Calculated properties

## reidite (zirconium silicate) (I4_1/a, no. 88)
r2SCAN (on a learned potential's structures, which DFT didn't relax again where its forces were small, with any size correction from that potential's own relaxations) results
interstitial Cu migration barrier along the lowest-energy path: 0.79 eV

## orthorhombic Y-Rh-Ag compound YRhAg (Cmcm, no. 63)
r2SCAN meta-GGA results
ρ_calc: 8.46 g/cm^3
decomposition energy ΔEd (compound minus competing phases): 48 meV/atom
atomization energy per atom: 4.67 eV atom⁻¹
electronic density of states at the Fermi level N(EF): 0.41 per eV per atom

## tetragonal mercury beryllium selenide HgBeSe2 (I-42d, no. 122)
evGW0 results
calculated bandgap: 2.2 eV

## NiWO4 (P2/c)
r2SCAN+U results
remark: without LO-TO splitting
highest-frequency Γ mode without LO–TO splitting: 893 cm⁻¹
expt.: highest zone-centre phonon = 891 cm⁻¹ (wolframite, monoclinic, powder, Raman)

## Ca2Cu2HfS5 (C2/m)
HSE06 with spin-orbit coupling where it matters, at 300 K results
hole density-of-states effective mass (HSE06): 0.96 m0

## tetragonal hafnium tantalum ruthenium boride Hf2TaRu5B2 (P4/mbm, no. 127)
r2SCAN meta-GGA results
total magnetic moment per atom: 0.0 μB per atom

## CuIn7Ga8Sb16 (I-42m)
r2SCAN+rVV10 results
bulk modulus: 51 GPa

## monoclinic strontium magnesium platinum phosphide Sr7Mg16PtP16 (Cm, no. 8)
DFT (PBEsol) results
ρ_calc: 3.11 g/cm^3
decomposition energy ΔEd (compound minus competing phases): 83 meV/atom
electronic density of states at the Fermi level N(EF): 0.25 per eV per atom

## RhSn7W8O32 (C2)
HSE06 hybrid DFT results
calculated bandgap: 1.6 eV

## orthorhombic strontium lanthanum manganese oxide Sr3LaMn2O8 (Amm2, no. 38)
r2SCAN meta-GGA results
remark: the magnetic order is undecided
total magnetic moment per atom: 0.5 μB per atom

## orthorhombic titanium niobium boride TiNb2B4(110) surface (Immm, no. 71)
r2SCAN meta-GGA results
electron work function: 4.1 eV

## trigonal yttrium scandium sulfide YSc2S3 (P-3m1, no. 164)
r2SCAN meta-GGA results
G: 55 GPa
modulus of elasticity: 141 GPa

## IrIn (C2/m)
r2SCAN meta-GGA results
volume: 18 Å^3/atom

## rhombohedral strontium indium oxide Sr3In4O9 (R32, no. 155)
r2SCAN meta-GGA results
ΔHf: -2.2 eV atom⁻¹

## Ti6InBi (Amm2), (011) surface
r2SCAN meta-GGA results
specific surface energy: 1.3 J/m²

## trigonal calcium copper tin sulfide Ca7Cu16SnS16(01-12) surface (P-3m1, no. 164)
r2SCAN meta-GGA results
specific surface energy: 0.5 J/m²

## rhombohedral bismuth magnesium titanate (Bi2MgTiO6) (R3, no. 146)
r2SCAN+rVV10 results
total magnetic moment per atom: 0.0 μB per atom

## monoclinic Ag8In7RhTe8Se8 (C2, no. 5)
r2SCAN+rVV10 results
bulk modulus: 40 GPa

## orthorhombic zirconium tantalum nitride ZrTa2N (Cmmm, no. 65)
r2SCAN meta-GGA results
total magnetic moment per atom: 0.0 μB per atom

## hexagonal barium bismuth nitride Ba3BiN (P6_3/mmc, no. 194)
the study of doping limits (r2SCAN, against HSE06's band edges) results
n-type pinning energy below the CBM: -0.25 eV
p-type dopability limit above the valence band edge: 0.18 eV

## tetragonal platinum aluminum antimonide Pt5AlSb (P4/mmm, no. 123)
r2SCAN meta-GGA results
bulk modulus: 204 GPa

## HfZr2N (Cmc21)
phonons alone in r2SCAN, at 300 K results
r2SCAN electron mean free path at 300 K: 3.9 nm

## tetragonal Zr-Rh-Au compound Zr2RhAu3 (P4/mmm, no. 123)
r2SCAN meta-GGA results
ρ_calc: 13.22 g/cm^3
decomposition energy ΔEd (compound minus competing phases): 197 meV/atom
atomization energy per atom: 5.03 eV atom⁻¹
electronic density of states at the Fermi level N(EF): 0.73 per eV per atom

## monoclinic BaSrMgSi2O7 (P2_1, no. 4)
r2SCAN meta-GGA results
volume: 14 Å^3/atom

## trigonal Ge2Te3 (P-31m, no. 162)
r2SCAN+rVV10 results
volume: 29 Å^3/atom

## orthorhombic cesium praseodymium mercury telluride CsPrHgTe3 (Cmcm, no. 63)
r2SCAN+rVV10 results
volume: 38 Å^3/atom

## HfIrCu (Cmcm), (113) surface
r2SCAN meta-GGA results
specific surface energy: 2.1 J/m²

## Pb6IrO12 (R-3)
r2SCAN, for its lowest face results
specific surface energy: 0.32 J/m²
WF: 4.65 eV

## wolframite-type ScTaO4 (P2/c), element: Li
the filling of voids (r2SCAN) results
moles of Li atoms taken up per mole of host formula units: 1

## orthorhombic Ag2GeS3 (Cmc2_1, no. 36)
HSE06 hybrid DFT results
p-type Fermi surface complexity factor calculated with the HSE06 hybrid functional: 1.7
HSE06 hole effective mass along the lightest direction: 0.69 m0
mh* in the heaviest direction (HSE06): 2.17 m0
minimum same-k energy spacing between the topmost valence band and the next near the valence band maximum in HSE06: 0.04 eV
assured p-type complexity factor at the HSE06 level: 1.6
assured HSE06 hole DOS effective mass: 1.62 m0

## tetragonal AgCuMgSiTe4 (I-4, no. 82), face: (1 0 2)
a search for surface states (r2SCAN+rVV10) results
calculated energy range of the band gap covered by surface states: 0.47 eV
calculated band gap narrowing due to occupied surface states: 0.00 eV
calculated extension of empty surface states into the gap from the conduction band edge: 0.47 eV

## orthorhombic yttrium hafnium oxide Y2HfO5 (Cmcm, no. 63)
r2SCAN meta-GGA results
ΔHf: -3.8 eV atom⁻¹